Calculated properties

Au1 Pd1 Sb1 Sn1 in P3m1, no. 156 by SevenNet-l3i5 (machine-learned potential) => volume 22.4 Å^3/atom
cristobalite-type BPO4 in I-4, +1.5% biaxial strain in the (001) plane by DFT-r2SCAN => volume 10.8 Å^3/atom; vs measured: unstrained BPO4 (I-4): volume = 10.38 Å³/atom (diffraction)
Br1 K1 O3 in R3m, no. 160, under 1.5 GPa by DFT-r2SCAN => volume 15.9 Å^3/atom; vs measured: Br1 K1 O3 (R3m) at ambient pressure: volume = 16.95 Å³/atom (diffraction)
fluorite-type LuH2 in Fm-3m, no. 225 by DFT-PBE => volume 10.5 Å^3/atom; vs measured: volume = 10.62 Å³/atom (diffraction)
Pb in Fm-3m, at 1 GPa by PET-OMAD-S (machine-learned potential) => volume 29.3 Å^3/atom; vs measured: Pb (Fm-3m) at ambient pressure: volume = 30.33 Å³/atom (diffraction)
CdCl2-type CdBr2 in R-3m, no. 166 by PET-OMat-S+D3(BJ) (machine-learned potential) => volume 29.2 Å^3/atom
ordered Sc0.5In0.5N in R-3m, no. 166 by DFT-PBE => volume 12.2 Å^3/atom
indium telluride InTe in Fm-3m, no. 225, under 3 GPa by DFT-PBEsol => volume 27.7 Å^3/atom; vs measured: InTe (Fm-3m) at ambient pressure: volume = 29.22 Å³/atom (diffraction)
potassium rhodium oxide KRhO2 in R-3m, no. 166 by PET-MAD-S 1.6 (machine-learned potential) => volume 12.5 Å^3/atom
ScAuGe in P63mc, -1% biaxial strain in the (0001) plane by DFT-PBE => volume 18.8 Å^3/atom; vs measured: unstrained ScAuGe (P63mc): volume = 18.34 Å³/atom (diffraction)
TiNiGe half-Heusler by DFT-PBE => volume 15.1 Å^3/atom
GeSnSSe in R3m by PET-OMAD-S (machine-learned potential) => volume 22.8 Å^3/atom